## CuHgSBr in Pmma, No. 51
PET-MAD-S 1.6 (machine-learned potential) results
volume: 24.2 Å3/atom
lab value: volume 23.77 Å³/atom (diffraction)

## Ni3Ag2Cu3Al4 in P3m1
vdW-DF-C09 results
remark: doubtful: it includes the strain energy of another functional's geometry
ΔHf: -0.24 eV atom⁻¹